First-principles data

r2SCAN meta-GGA run on AlZnNa3O4 [I222] finished: calculated band gap = 2.8 eV
HSE06 hybrid DFT run on Cu3I2Cl [P-3m1] finished: calculated band gap = 2.4 eV
r2SCAN meta-GGA run on Ni4Si3 [Immm] finished: calculated band gap = 0.0 eV
r²SCAN+rVV10 run on MnClF [R-3m] finished: calculated band gap = 3.8 eV
HSE06 hybrid DFT run on GaAlS3 [C2/m] finished: calculated band gap = 2.6 eV
r²SCAN+rVV10 run on TlCaI3 [Cmcm] finished: calculated band gap = 2.4 eV
r2SCAN meta-GGA run on Rh3PrB2 [P6/mmm] (remark: 4f levels left out) finished: calculated band gap = 0.0 eV
HSE06 hybrid DFT run on Hg3Te2Cl2 [I213] finished: calculated band gap = 2.8 eV; vs lab value: band gap = 2.6 eV
r2SCAN meta-GGA run on potassium metasilicate [Cmcm] finished: calculated band gap = 4.5 eV
HSE06 hybrid DFT run on VNa3O3S [R3c] finished: calculated band gap = 4.4 eV
r2SCAN meta-GGA run on Pd2Y2Sm3Sb [Pna21] (remark: 4f levels left out) finished: calculated band gap = 0.0 eV
HSE06 hybrid DFT run on Ca2AsI [R-3m] finished: calculated band gap = 2.2 eV
HSE06 hybrid DFT run on TaNbO5 [Cm] finished: calculated band gap = 3.6 eV
HSE06+D3 run on KAs4O6F [C2/m] finished: calculated band gap = 4.4 eV
r²SCAN+rVV10 run on Bi2Ca4Se [I-42d] finished: calculated band gap = 1.3 eV
r2SCAN meta-GGA run on CdSrAs2O7 [P-1] finished: calculated band gap = 3.4 eV
HSE06 hybrid DFT run on AuRaAs [Cmcm] finished: calculated band gap = 0.4 eV
HSE06 hybrid DFT run on strontium thioaluminate [Cccm] finished: calculated band gap = 5.0 eV
HSE06 hybrid DFT run on TlAlSi3P4 [Cm] finished: calculated band gap = 1.1 eV
HSE06+D3 run on PICl4 [Pbcm] finished: calculated band gap = 3.0 eV
HSE06 hybrid DFT run on ZnPbF6 [R-3] finished: calculated band gap = 3.9 eV
HSE06 hybrid DFT run on Rb3BN2 [I4/mmm] finished: calculated band gap = 2.2 eV
r2SCAN meta-GGA run on CuBa2O2Br [R-3m] finished: calculated band gap = 2.5 eV
HSE06 hybrid DFT run on CuSrLiSe2 [Pnma] finished: calculated band gap = 2.4 eV